Within r2SCAN, a sheet of PbCl2 is found to have a reciprocal of the direction-averaged inverse hole effective mass of 1.797 m₀ and a mean 2D Young's modulus of 17.24 N/m.
Within PBE+D3(BJ), ordered W₀.₂₅Mo₀.₇₅S₂ (space group P6̄m2, hexagonal) is found to have a reciprocal of the direction-averaged inverse hole effective mass of 0.718 m₀, a G_VRH of 46.05 GPa, a Hill-averaged Young's modulus of 110.9 GPa, a single-crystal elastic constant C11 of 236.5 GPa and a single-crystal elastic constant C12 of 54.58 GPa.
Within optB88-vdW, ordered GaSe₀.₅S₀.₅ (space group P6̄m2, hexagonal) is found to have a reciprocal of the direction-averaged inverse hole effective mass of 0.280 m₀.
Within LDA, ordered Cd₀.₇₅Zn₀.₂₅Te (space group Cm, monoclinic) (-3% biaxial strain in the (001) plane) is found to have a reciprocal of the direction-averaged inverse hole effective mass of 0.184 m₀, a ΔE vs. the undeformed cell of 11.29 meV per atom and an average in-plane stress (tensile positive) of -1.931 GPa.
Within PBEsol, ordered Ba₀.₅Sr₀.₅TiO₃ (space group P4/mmm, tetragonal) (+6.75% shear strain between [110] and [001]) (remark: doubtful) is found to have a reciprocal of the direction-averaged inverse hole effective mass of 1.141 m₀.
Within r2SCAN, pyrophanite (MnTiO3) (space group R-3) is found to have a reciprocal of the direction-averaged inverse hole effective mass of 2.715 m₀ and a largest on-site spin moment of 4.400 μ_B. Experiment gives it an ordered moment of 4.55 μB (powder, for Mn, 4.2 K, neutron diffraction).
Within LAK, InAlN2 (space group Cm) (+3.6% uniaxial strain along [010], other dimensions held) is found to have a reciprocal of the direction-averaged inverse hole effective mass of 0.565 m₀.
β-Mg₂P₂O₇ (+1.6% biaxial strain in the (001) plane) was studied in PBEsol, where its reciprocal of the direction-averaged inverse hole effective mass equals 2.165 m₀, its ΔE vs. the undeformed cell equals 2.695 meV per atom and its average in-plane stress (tensile positive) equals 2.810 GPa.